Computed values

DFT (r2SCAN) predicts that Ra₂CeO₄ (radium cerium oxide) (Pbam) has a theoretical density of 7.89 g/cm^3, an energy relative to the most stable decomposition products of 23 meV/atom and a cohesive energy of the solid of 5.72 eV per atom. DFT (r2SCAN) gives a (112) slab of MoCoP (molybdenum cobalt phosphide) (Pnma) a vacuum work function of 4.60 eV. r2SCAN+rVV10 predicts that the (001) surface of Ba2Ru2HgAs2 (I4/mmm) has a surface energy per unit area of 0.65 J m-2. DFT (r2SCAN) gives Ba2PdTl (Fm-3m) a volume per atom of 33.9 Å³ per atom. DFT (r2SCAN) predicts that Li2CdPb (F-43m) has a formation enthalpy of -0.30 eV per atom. hybrid DFT (HSE06) gives LiLuO₂ (lithium lutetium oxide) (I4₁/amd) a calculated smallest valence-to-conduction band separation at the same k-point of 5.89 eV. DFT (PBE) predicts that Cs₃Cu₈Se₆ (cesium copper selenide) (C2/m) has a volume per atom of 23.2 Å³ per atom. Experiment gives it a volume of 22.98 Å³/atom (diffraction). DD-r2SCANH with spin-orbit coupling predicts that ThZnAsN (R-3m) has a lowest direct band-to-band transition energy minus band gap in DD-r2SCANH of 0.15 eV. DFT (r2SCAN) predicts that LaNiSnGe₂ (lanthanum nickel tin germanide) (I4mm) has a theoretical density of 7.44 g/cm^3, a cohesive energy of the solid of 4.47 eV per atom and a DOS at EF of 0.248 per eV per atom. DFT (r2SCAN) predicts that intermetallic YNiIn₂ (Cmcm) has a theoretical density of 7.61 g/cm^3, an energy relative to the most stable decomposition products of -27 meV/atom, a cohesive energy of the solid of 3.93 eV per atom and a DOS at EF of 0.41 per eV per atom. DFT (r2SCAN) predicts that a (111) slab of LaRu₂C₂ (lanthanum ruthenium carbide) (Fddd) has a ΔE_ads of oxygen calculated with this attempt's density functional of -0.87 eV. Our DFT code (r2SCAN) predicts that silicon containing 10^20 Ga atoms/cm³ and 10^16 Sb atoms/cm³, heat-treated at 300 °C following growth in a 10^−1 bar hydrogen ambient at 1200 °C has a log₁₀(p/cm⁻³) of 20.00, a log10 of the solid solubility limit in atoms/cm³ of 20.51 and a supersaturation of the dopant of -0.274 eV. RPBE predicts that a (110) slab of Tm₃B₂N₄ (Immm) has a DFT-RPBE NH₃ dissociation barrier starting from the gas-phase molecule of 0.00 eV, a dissociation barrier of adsorbed NH₃ (RPBE) of 0.41 eV, a DFT-RPBE transition state energy for dissociative chemisorption of NH₃ of -0.48 eV, a RPBE E_ads(NH₃, molecular) of -0.89 eV and a final-state energy EFS for NH₃ dissociation (adjacent fragments, RPBE) of -1.98 eV. r2SCAN+rVV10 predicts that Ca₄Bi₂Se (calcium bismuth selenide) (Cc) has a theoretical density of 5.25 g/cm^3, an energy relative to the most stable decomposition products of 37 meV/atom and a cohesive energy of the solid of 3.76 eV per atom. vdW-DF-cx gives YTeCl (P21/m) a theoretical density of 4.19 g/cm^3. DFT (PBEsol) predicts that a H interstitial (Hᵢ) in intermetallic Tb₂Rh₃Sn₅ (Ibam) (remark: 4f moments left out) has a binding energy of an extra hydrogen atom to the host lattice of 0.16 eV, a relaxation volume of one H interstitial of 3.3 Å³ and a difference in total cell magnetic moment (with minus without one interstitial H atom) of 0.00 Bohr magnetons. DFT (r2SCAN) predicts that SmCoSi2 (Cmcm) has a volume per atom of 16.7 Å³ per atom. Our DFT code (PBEsol) gives Si: silicon with 1 As, 1 F and 2 H added, and 2 Si removed, structure a40c29 an energy change from the start of -0.91 eV. r2SCAN+rVV10 gives YSbTe (I4/mmm) a net spin moment of 0.00 μ_B/atom. r2SCAN+rVV10 predicts that the (11-20) surface of La2In (P63/mmc) has a vacuum work function of 3.24 eV. VASP (PBEsol with hybrid band edges) gives 4H-SiC co-doped with Al (10^18 cm⁻³) and Ge (10^19.8 cm⁻³) and grown at 2200 °C with an anion share of 1 a log₁₀(p/cm⁻³) of 15.95, a log₁₀(compensating charge density/cm⁻³) of 15.07 and a supersaturation of the dopant of -0.493 eV. DFT (r2SCAN) predicts that NdNi2Sb2 (P4/nmm) (element: Ni) has an average screening contribution to the Ni 2p3/2 shift of -0.03 eV. DFT (r2SCAN) gives Ba3Ca2Si2N6 (C2/c) a volume per atom of 17.2 Å³ per atom. Our DFT code (r2SCAN) predicts that MoS₂–WS₂ alloy (5% WS₂) doped with Ta to 10^16.8 cm⁻³, grown at 800 °C, anion share 0.85 and a hydrogen partial pressure of 10^−4 bar, with a post-growth anneal at 675 °C (remark: hydrogen from H2 or its compound with the anion, whichever gives it the lower chemical potential; an upper limit) has a log₁₀(compensating charge density/cm⁻³) of 12.